RbGaTe2 [P63/mmc] / GGA-PBEsol / ρ 5.397 g cm⁻³ / mean NN distance 3.038 Å / a-axis lattice constant 4.141 Å / unit cell dimension c 17.00 Å / mean distance between the gallium site and the 6 closest atoms 2.849 Å
K2NiF4-type MnSr<sub>2</sub>O<sub>4</sub>, -2% [110] uniaxial strain / PET-OMat-S (machine-learned potential) / cell volume per atom 13.2 Å3/atom [measured: unstrained MnSr2O4 (I4/mmm): volume 12.80 Å³/atom (diffraction)]